AM05 run on Si2C in Imm2, neutral Si vacancy (next to 2 C), 30-atom cell finished: density of states within about 0.4 eV of the Fermi level = 0.043 states/eV per atom
LDA+SOC run on cubic ThB6 in Pm-3m, thorium-site hafnium, 1 in 4 (remark: doubtful) finished: substitution energy = 3.24 eV
DFT-PBE run on alpha′-CoFe(110) surface, 5.9 Å film finished: density of states within about 0.2 eV of the Fermi level = 0.696 states/eV per atom, spin polarisation near the Fermi level = -62.77 %, largest spin moment on one atom = 2.918 μB
vdW-DF-C09 run on VPtSi, (110)-cut slab, about 8 Å thick (on the ordered crystal's own axes), with Nb for the outermost Si finished: density of states within about 0.2 eV of the Fermi level = 1.104 states/eV per atom, spin polarisation near the Fermi level = -7.28 %, largest spin moment on one atom = 1.690 μB
HSE06@PBE run on InGa2N3 in Cmc21 finished: calculated band gap = 2.15 eV
DFT-PBEsol run on tetragonal ZnIn2S4 in I41/amd, zinc-site lithium, 1 in 4 (remark: doubtful: the moment doesn't fit the electron count, so bands are partly filled on this k-mesh) finished: net spin moment of the cell = 0.772 μB, largest spin moment on one atom = 0.041 μB
r2SCAN+D3(BJ) run on trigonal TaWS3Se in P3m1, selenium-site bismuth (next to 3 W), 1 in 6 finished: substitution energy = 2.52 eV
SCAN run on SnPb3TeSSe2, 2D slab (remark: doubtful) finished: electron affinity = 3.12 eV
RPBE run on hexagonal HfNbAlC in P-6m2, niobium-site zirconium (site 1 of 2), 25% Zr finished: density of states within about 0.4 eV of the Fermi level = 0.343 states/eV per atom
B3LYP run on WMoSTe3 in P-3m1 finished: calculated widest gap near the Fermi level = 0.850 eV, calculated gap between filled and empty levels = 0.850 eV
optB88-vdW run on rhombohedral Bi in R-3m, (11-20) surface, 9.2 Å film finished: work function = 4.08 eV [experiment: Bi (R-3m): work function 4.25 eV (photoelectric)]
DFT-PBE run on Lu2Si2O7 in C2/m, (110) surface, 10.6 Å film finished: calculated band gap = 4.16 eV [experiment: bulk Lu2Si2O7 (C2/m): optical gap 7.15 eV (10 K, exciton peak in synchrotron VUV luminescence excitation)]